DFT results

Compound & Space group & Case & Functional & Result & experimental value \\
\hline
SbSiTe₃ & R3̄ & temperature: 300 & r²SCAN+rVV10 & vdW-corrected r2SCAN phonon thermal conductivity κph in the direction of best heat conduction at room temperature 2.8 W/m·K; average LTC at room temperature excluding isotope scattering, from r2SCAN Boltzmann transport calculations 2.16 W/m·K; r2SCAN BTE 4ph share of heat-carrying phonon scattering at room temperature 7.0 %; phonon mean free path at 50% cumulative lattice thermal conductivity at room temperature (BTE, r2SCAN) 38.4 nm; κL along a at room temperature (BTE, r2SCAN) 2.77 W/m·K; phonon thermal conductivity along b at room temperature from r²SCAN Boltzmann transport calculations 2.77 W/m·K & thermal conductivity = 1 W/(m K) (polycrystal, 310 K, less the electrons' part) \\
LaAl₂Si₂ & P3̄m1 & - & r2SCAN & shear modulus G 44 GPa; Young's modulus E 110 GPa & - \\
half-Heusler ScNiBi & - & temperature: 300, bands: hse06, carriers: holes, doping: 19 & AMSET without the carriers' screening of phonons (r²SCAN's bands fitted to HSE06's, with spin-orbit coupling) & μp at room temperature from AMSET 429 cm2/V·s; AMSET-calculated p-type mobility at room temperature along the axis with the second-highest mobility 429 cm2/V·s; relative contribution of polar optical phonons to hole scattering in the pure crystal at room temperature 93 %; 1/τ_POP (holes, pure crystal, 300 K) 9.0 per ps; AMSET-calculated mobility at room temperature for a hole concentration of 10¹⁹ cm⁻³ 243 cm2/V·s; electrical conductivity σ computed with AMSET for 10¹⁹ cm⁻³ hole doping at room temperature 395 S/cm & - \\
Bi₂Te₂Se & R3̄m & - & HSE06+D3 & electronic dielectric constant 24.85; frequency of the softest optical mode at the Brillouin-zone center 42 cm-1; highest optical phonon frequency for q → 0 including the nonanalytic term 169 cm-1 & - \\